DFT results

Calculations on a sheet of ZnSiCS (R3m) (3 layers) with vdW-DF-C09 (remark: doubtful) yield a work function of 3.78 eV.
Calculations on a (10-10) slab of PtTe<sub>2</sub> (P-3m1, #164) (slab thickness = 3.5 Å) with PBE yield a calculated band gap of 0.43 eV. Measurements on PtTe2 (layered 1T, P-3m1) find a band gap of 0.5 eV (monolayer, scanning tunneling spectroscopy).
Calculations on P substituting for S in a sheet of MoS2 (1 in 24) with PBEsol yield a largest spin moment on one atom of 0.139 μB.
Calculations on TiAlSi (Fdd2, #43) with PBEsol yield a volume of 15.0 Å³/atom.
With PBEsol, we obtain for ZrPtGe<sub>2</sub> (Pmn2<sub>1</sub>, #31) an energy of formation of -0.63 eV/atom.
With PBE, we obtain for HgTeWO6 (P-421m) a bulk modulus of 41 GPa.
With PBE+D3(BJ), we obtain for GaB<sub>3</sub>N<sub>3</sub>As (Cm, #8) a volume of 12.0 Å³/atom.
Calculations on Ge substituting for Si in Mg2SnSiO6 (R3) (1 in 7) with r2SCAN yield a lattice constant a of 5.041 Å, a lattice constant c of 13.67 Å, a mean distance from the doped site to its 6 nearest neighbours of 1.907 Å and a change in volume per atom of 0.793 %.
With r2SCAN, we obtain for a (10-11) slab of brizziite (NaSbO<sub>3</sub>) (slab thickness = 4.5 Å) (remark: doubtful: it includes the strain energy of another functional's geometry) a surface energy of 0.97 J/m2.
With PBE, we obtain for the (110) surface of anatase TiO2 (I41/amd) (6.7 Å film) (remark: doubtful: it includes the strain energy of another functional's geometry) a surface energy of 1.21 J/m2. Experimentally, TiO2 (anatase, I41/amd) has a mean surface energy of 0.74 J/m² (anhydrous surface).
With PBE, we obtain for Co<sub>4</sub>AlFe<sub>3</sub> (Im-3m, #229) an energy of formation of -0.19 eV/atom.
Calculations on TaNbW<sub>2</sub>O<sub>8</sub> (Cmm2, #35) with TPSS yield a density of states within about 0.4 eV of the Fermi level of 0.376 states/eV per atom.